Calculated properties

compound, space group, case, functional, remark, cell volume per atom [Å³ per atom], experiment
Mo2ZrSe4Te2, "Cm, #8", +1.5% biaxial strain in the (010) plane, rVV10, -, 25, -
Mo2Co3Pt2Ni, I-4m2, -, PBEsol, -, 13, -
CsCu2P, I41/amd, at 0.5 GPa, HSE06, -, 30, -
Sn2Cu3Ag3, "R3m, #160", -, PBEsol, -, 16, -
NbSe, "P-6m2, #187", -, MACE-MPA-0 (machine-learned potential), -, 18, -
AuSbSn, R-3m, -, PET-OMat-S (machine-learned potential), -, 27, -
CBr2Se4, "Pna21, #33", -1.5% uniaxial strain along [010], rVV10, doubtful: it relaxed to a cell whose proportions differ from the given one's by over 8%, 27, unstrained CBr2Se4 (Pna21): volume 26.82 Å³/atom (diffraction)
AgCuHgSnTe4, I-4, -1.5% uniaxial strain along [100], BEEF-vdW, -, 34, -